Simulation summary

MACE-MPA-0 (machine-learned potential) predicts that rhombohedral lanthanum gallate has a volume per atom of 12.1 A^3/atom. In experiments on it, the volume is 11.91 Å³/atom (diffraction).